Simulation summary

With rVV10, we obtain for MgV2O2F8 (space group C2/m) a V/N of 14.3 Å³ per atom.

With DFT (r2SCAN), we obtain for LiAgSr₂As₂ (space group P4̄m2) a V/N of 24.0 Å³ per atom.

Calculations on Ag₅InF₈ (space group C2/m) with DFT (PBEsol) yield a V/N of 15.6 Å³ per atom.

With DFT (PBEsol), we obtain for Cs₃RbPd₂Te₄ (space group C2) (at 1 GPa) a V/N of 34.9 Å³ per atom.

With OFR2, we obtain for Pt₄Ag (space group C2/m) a V/N of 15.4 Å³ per atom.

Calculations on Mg₂Sc₆CO (space group Fm3̄m) with WC yield a V/N of 18.4 Å³ per atom.

With GFN1-xTB (tight binding), we obtain for Sn3SiGe4 (space group Amm2) (+0.5% biaxial strain in the (100) plane) a V/N of 26.1 Å³ per atom.

Calculations on SrCa₂PbTe₄ (space group P2/m) with PET-MAD-S 1.6 (machine-learned potential) yield a V/N of 34.3 Å³ per atom.

With DFT (PBEsol), we obtain for TiTa₃ (space group P4/nmm) a V/N of 17.4 Å³ per atom.

With DFT (PBEsol), we obtain for ordered ZnS₀.₈Te₀.₂ (space group P3m1) a V/N of 20.8 Å³ per atom.

With DFT (PBEsol), we obtain for Al₄NP₂As (space group Amm2) a V/N of 18.0 Å³ per atom.

With DFT (PBEsol), we obtain for Au₃NbSe₃Te (space group R3m) a V/N of 27.5 Å³ per atom.

Calculations on CaTi₂Pt₃ (space group P4/mmm) with SevenNet-0 (machine-learned potential) (remark: doubtful: it relaxed to a cell whose proportions differ from the given one's by over 8%) yield a V/N of 17.8 Å³ per atom.

Calculations on HfZr2C2 (space group R-3m) with DFT (r2SCAN) yield a V/N of 15.4 Å³ per atom.

With SevenNet-l3i5 (machine-learned potential), we obtain for Co2Ga3 (space group P-3m1) a V/N of 13.9 Å³ per atom.

Calculations on C54 TiGe₂ (space group Fddd) ((100) in-plane biaxial strain of +2%) with DFT (PBEsol) yield a V/N of 16.0 Å³ per atom. When unstrained TiGe2 (Fddd) is measured, the volume is 15.97 Å³/atom (diffraction).